DFT results

When PbTe (Fm-3m) is measured, the smallest direct gap is 0.32 eV (rocksalt, 300 K). When rock-salt PbTe is calculated with PBE0, the calculated smallest direct gap is 1.492 eV. When elpasolite Cs2LiLaCl6 (space group Fm-3m) is calculated with PBE0@PBE (remark: doubtful: the result may have an error that comes from the set-up or the analysis), the calculated smallest direct gap is 8.996 eV. In the lab, Ga0.75Al0.25N (alloy, P63mc) shows a band gap of 3.95 eV (film, 106 nm, 300 K, spectroscopic ellipsometry). We ran HSE06@PBE on ordered Ga0.75Al0.25N (space group Cm) (-1.2% [001] uniaxial strain) and found that its calculated smallest direct gap is 3.741 eV. When MgZn2Te3 (space group P3m1) (+0.8% (11-20) biaxial strain) is calculated with DFT (PBEsol), the calculated smallest direct gap is 1.194 eV. We ran vdW-DF-cx on NaLiTaNbO6 (space group R3) (+1.5% biaxial strain in (0001), no Poisson relaxation) and found that its calculated smallest direct gap is 2.985 eV. In the lab, unstrained AgCl (Fm-3m) shows a smallest direct gap of 5.15 eV. We ran DFT (PBEsol) on rock-salt AgCl (space group Fm-3m) (+0.5% (001) biaxial strain) and found that its calculated smallest direct gap is 3.233 eV. When BaY2Ta2O9 (space group I4/mmm) (pressurized to 4 GPa) is calculated with mBJ, the calculated smallest direct gap is 3.697 eV. We ran DFT (r2SCAN) on Sr2FeI6 (space group Fm-3m) and found that its calculated smallest direct gap is 1.374 eV. Experiment gives Si3N4 (cubic spinel, Fd-3m) a band gap of 4.8 eV (powder, soft X-ray absorption and emission spectroscopy). When beta-Si3N4 (space group P6_3/m) is calculated with DFT (PBEsol), the calculated smallest direct gap is 4.205 eV. Measurements on LiAsSe2 (Cc) find an optical gap of 1.06 eV (at an unstated temperature). When LiAsSe2 (space group C2/m) is calculated with GW (G0W0 from PBE), the calculated smallest direct gap is 0.677 eV. In the lab, unstrained LiTaO3 (R3c) shows a smallest direct gap of 4.9 eV (298 K). We ran HSE06@PBE on LiNbO3-type LiTaO3 (+0.75% [11-20] uniaxial strain) and found that its calculated smallest direct gap is 5.625 eV. Measurements on BaTiO3 (P4mm) find a smallest direct gap of 3.05 eV (tetragonal, single crystal, 298 K, from k^2 extrapolation, optical absorption edge). We ran GW (G0W0 from PBE) on tetragonal BaTiO3 (space group P4mm) and found that its calculated smallest direct gap is 3.735 eV.